As measured, unstrained GeO2 (rutile, P42/mnm) has an optical gap of 5.35 eV (direct-allowed transition). According to HSE06@PBE, orthorhombic germanium dioxide (GeO2) (C2221) (ε_biax = +1% in the (001) plane) has a computed minimum direct energy gap of 5.343 eV. At the DFT-r2SCAN level, monoclinic ordered In0.75Ga0.25As0.5Sb0.5 (Cm) (+2.4% (010) biaxial strain, out-of-plane dimension fixed) shows an elastic strain energy of 12.88 meV per atom and a mean biaxial stress (tension positive) of 2.723 GPa. According to r2SCAN+D3(BJ)-ATM, A-lanthanum oxide (-2% axial strain in the [1-100] direction) (remark: doubtful) has a directional harmonic mean hole mass ⟨1/mh*⟩⁻¹ of 1.606 mₑ. According to LAK, orthorhombic CoPtPdNi (Pmmm) has an average DOS within approximately ±0.2 eV of the Fermi level of 0.812 states/eV per atom, a mean magnitude of the group velocity on the Fermi surface of 3.607 10⁵ m/s, a near-EF spin polarization of -71.82 % and a maximum local spin moment of 2.299 μ_B. According to PET-OMat-S (machine-learned potential), rhombohedral InB3P4 (R3m) (at a pressure of 3 GPa) has a mean atomic volume of 14.3 Å3/atom. At the DFT-PBE level, monoclinic Ti8CN3 (P2/m) (remark: doubtful: it includes the strain energy of another functional's geometry) shows an enthalpy of formation of -1.28 eV atom⁻¹. Experimentally, SrTiO3 (Pm-3m) has a smallest direct gap of 3.75 eV (perovskite, ellipsometry). At the optB86b-vdW level, cubic perovskite strontium titanate shows a computed minimum direct energy gap of 2.151 eV. At the PET-MAD-S 1.6 (machine-learned potential) level, hexagonal SrAgBi (P63/mmc) (shear strain of +3.38% between the [11-20] and [0001] directions) shows an elastic strain energy of 2.323 meV per atom and a shear stress component of 0.719 GPa. According to DFT-PBEsol, hexagonal CaMg9Co2 (P6/mmm) (+0.8% axial strain in the [1-100] direction) has an avg. transverse strain εT of -0.306 %. At the DFT-r2SCAN level, rhombohedral ordered In0.5Ga0.5P0.5Sb0.5 (R3m) (at a pressure of 3 GPa) shows a mean atomic volume of 26.0 Å3/atom. In the lab, unstrained La3InN (Pm-3m) shows a volume of 26.96 Å³/atom (diffraction). According to PET-MAD-S 1.6 (machine-learned potential), antiperovskite La3InN (Pm-3m) (-1.2% biaxial strain in the (001) plane) has a mean atomic volume of 26.2 Å3/atom. According to DFT-PBEsol, trigonal AuCuSn2 (P3m1) (+1% axial strain in the [0001] direction) has an average DOS within approximately ±0.4 eV of the Fermi level of 0.330 states/eV per atom. According to MACE-MPA-0 (machine-learned potential), Ba3Ca2Bi3 (P-4m2) has an enthalpy of formation of -0.65 eV atom⁻¹. At the DFT-r2SCAN level, orthorhombic CaMg2Mn2O7 (Cmc21) shows a maximum local spin moment of 2.890 μ_B. At the HSE06@PBE level, a 2D form of germanium monosulfide (GeS) shows a valence band maximum below the vacuum level of 5.55 eV. According to SevenNet-0 (machine-learned potential), AsNbO4 (Cmmm) has a Hill shear modulus of 63.97 GPa and a Young's modulus (Voigt–Reuss–Hill average) of 164.8 GPa. According to SevenNet-l3i5 (machine-learned potential), orthorhombic ScBN2 (Pmm2) (remark: doubtful: it includes the strain energy of another functional's geometry) has an enthalpy of formation of -0.79 eV atom⁻¹. In the lab, GeTe (Fm-3m) shows a volume of 27.16 Å³/atom (diffraction). According to PET-OMAD-S (machine-learned potential), alpha-GeTe (R3m) has a mean atomic volume of 26.1 Å3/atom. At the DFT-PBE level, SnSi2O6 (C2) (+1% uniaxial strain along [100], other dimensions held) shows a computed minimum direct energy gap of 3.397 eV. At the MACE-MPA-0 (machine-learned potential) level, trigonal CoCu (P3m1) (ε_biax = +1.5% in the (0001) plane) shows an elastic strain energy of 5.589 meV per atom and a mean biaxial stress (tension positive) of 5.035 GPa. According to PW91, cubic ZrPtGe (F-43m) has a total (electronic + ionic) dielectric constant of 21.6. At the DFT-PBE level, cubic pyrochlore lead pyrotantalate (at a pressure of 3 GPa) shows a lattice parameter along the a axis of 10.74 angstrom, a ρ_calc of 9.515 g/cm³, an average nearest-neighbor distance ⟨dNN⟩ of 2.094 angstrom, a shortest O nearest-neighbour distance of 2.008 angstrom, a longest O bond length in the first coordination shell of 2.326 angstrom and a volumetric strain of -1.831 %. At the DFT-PBEsol level, orthorhombic ordered Cd0.4Hg0.6Se0.4Te0.6 (Imm2) shows a lattice parameter along the a axis of 4.509 angstrom, a lattice parameter b of 4.509 angstrom, a lattice parameter c of 31.55 angstrom, a ρ_calc of 7.080 g/cm³, an average nearest-neighbor distance ⟨dNN⟩ of 2.726 angstrom and a shortest Se nearest-neighbour distance of 2.666 angstrom. According to DFT-PBEsol, HfZrN2 (P-6m2) (+3.6% uniaxial strain along [0001]) (remark: doubtful) has a mean magnitude of the group velocity on the Fermi surface of 5.668 10⁵ m/s. According to BLYP, monoclinic RuPdNi2Ge4 (Pm) (ε_biax = +1% in the (001) plane) has a mean atomic volume of 16.2 Å3/atom. At the DFT-PBE level, orthorhombic ordered AlP0.25As0.75 (Pmm2) (ε_biax = -0.8% in the (001) plane) shows an average electron effective mass of 0.37 mₑ. According to RPBE+D3, a sheet of Bi2Te2S (remark: without LO-TO splitting) has a highest optical phonon frequency at Γ of 215 cm⁻¹. At the DFT-PBEsol level, rhombohedral ordered Sc0.75Al0.25N (R-3m) shows a computed minimum direct energy gap of 1.429 eV. At the optB88-vdW level, orthorhombic WRuIrCo (Pmmm) shows a lowest zone-center optical phonon frequency (negative if imaginary) of 85.04 cm⁻¹. According to DFT-r2SCAN, orthorhombic ordered Ge0.5Si0.5O2 (Cmmm) (+2% axial strain in the [100] direction) has a mean atomic volume of 8.7 Å3/atom. According to DFT-PBEsol, SnO2 (P21/c) (on the lattice of TiO2) has an average nearest-neighbor distance ⟨dNN⟩ of 1.983 angstrom and a Sn-site bond length averaged over the 7 nearest neighbours of 2.054 angstrom. According to DFT-PBEsol, orthorhombic MoW2Se9 (Cmmm) has a lowest zone-center optical phonon frequency (negative if imaginary) of -98.14 cm⁻¹.